polar orthorhombic ZrO2, biaxially strained by -1% in the (100) plane / HSE06 / theoretical Eg (direct): 5.683 eV [experiment: unstrained ZrO2 (monoclinic, P21/c): smallest direct gap = 5.3 eV (electron energy loss spectroscopy)]
SnSi3O8 [C2], biaxially strained by -3.6% in the (001) plane / HSE06@PBE / theoretical Eg (direct): 5.353 eV
Bi3SbTe6 [R3m], -2.4% equibiaxial strain in (0001), other strain components zero / PBE+D3(BJ) / theoretical Eg (direct): 0.188 eV
Pb2SnO4 [I4/mmm] / HSE06@PBE / theoretical Eg (direct): 3.206 eV
CdZn2O3 [P63mc], under uniaxial strain of +1.6% in the [0001] direction / r²SCAN / theoretical Eg (direct): 0.512 eV
SiTeO4 [Cmmm] / HSE06@PBE / theoretical Eg (direct): 1.890 eV
GeSi5N8 [Pm] / PBE0 / theoretical Eg (direct): 6.554 eV
AlGaO3 [R3c], +2% biaxial strain in the (11-20) plane, other dimensions held / PBE+D3 / theoretical Eg (direct): 3.260 eV [experiment: AlGaO3 (alloy, R-3c): band gap = 6.45 eV (film, XPS energy-loss onset)]
rutile TiO2 [P42/mnm], biaxially strained by -1.2% in the (110) plane / PBE / theoretical Eg (direct): 1.886 eV [experiment: unstrained TiO2 (rutile, P42/mnm): smallest direct gap = 3.2 eV]
HfTiO4 [Cm] / r²SCAN / theoretical Eg (direct): 3.567 eV
InGaSe2 [P-6m2], +1.6% equibiaxial strain in (0001), other strain components zero / PBE+D3(BJ) / theoretical Eg (direct): 0.237 eV
Tl3AsSe2S [Cm], +2.25% biaxial strain in the (001) plane / HSE06@PBE / theoretical Eg (direct): 0.747 eV
cubic double perovskite Ba2MgWO6, +1.6% equibiaxial strain in (001), other strain components zero / HSE06@PBE / theoretical Eg (direct): 4.704 eV
InGaN2 [R-3m], at a pressure of 8 GPa / optB88-vdW / theoretical Eg (direct): 0.458 eV [experiment: In0.5Ga0.5N (alloy, wurtzite, P63mc): band gap = 1.75 eV (film, 295 K, optical absorption)]
Ta2O5 [Cmmm] / HSE06@PBE / theoretical Eg (direct): 4.581 eV [experiment: Ta2O5 (Amm2): band gap = 4.0 eV (powder, diffuse reflectance)]
Mg3ZnO4 [P3m1], biaxially strained by +3% in the (11-20) plane / GW (G₀W₀@PBEsol) / theoretical Eg (direct): 3.806 eV
Ga4Al3P7 [R3m] / PBE+D3 / theoretical Eg (direct): 1.724 eV
Ni2P2S3Se3 [R3] / r2SCAN+rVV10 / theoretical Eg (direct): 1.336 eV
KTaO3 [Pm-3m] / GW (G₀W₀@PBE) / theoretical Eg (direct): 4.045 eV [experiment: smallest direct gap = 4.15 eV (295 K, spectroscopic ellipsometry)]
Hf3Si3N8 [Pm] / HSEsol / theoretical Eg (direct): 3.338 eV
InGa3Al2N6 [Cm] / PBE0@PBE / theoretical Eg (direct): 3.676 eV
Sr2ZrTiO6 [Pmm2] / PBEsol / theoretical Eg (direct): 2.867 eV
CdPbSSe [R3m] / PBE0 / theoretical Eg (direct): 2.117 eV
SiO2 [P6322], at a pressure of 6 GPa / GLLB-SC / theoretical Eg (direct): 9.989 eV [experiment: SiO2 (P42/mnm) at ambient pressure: optical gap = 8.75 eV (single crystal, 290 K, optical absorption threshold)]
GeSe, 2D slab / HSE06@PBE / theoretical Eg (direct): 1.251 eV
wurtzite ZnSe, at a pressure of 2 GPa / PBEsol / theoretical Eg (direct): 1.405 eV [experiment: ZnSe (wurtzite, P63mc) at ambient pressure: band gap = 2.8 eV (0 K, direct)]
CdZnS2 [P-4m2] / WC / theoretical Eg (direct): 1.199 eV
KBiHf2O6 [C2/m] / PBEsol+U / theoretical Eg (direct): 3.155 eV
CsH2PO4 [P21], -1.6% biaxial strain in the (001) plane / PBE+D3(BJ) / theoretical Eg (direct): 5.631 eV
diamond cubic Si [Fd-3m] / PBEsol / theoretical Eg (direct): 2.518 eV [experiment: smallest direct gap = 3.38 eV (298 K, approximate, transition at zone centre, electromodulation reflectance)]
SiGeO4 [Cmmm] / GW (G₀W₀@LDA) / theoretical Eg (direct): 5.002 eV
zinc-blende GaP [F-43m] / LDA+SOC / theoretical Eg (direct): 1.636 eV [experiment: smallest direct gap = 2.76 eV (300 K)]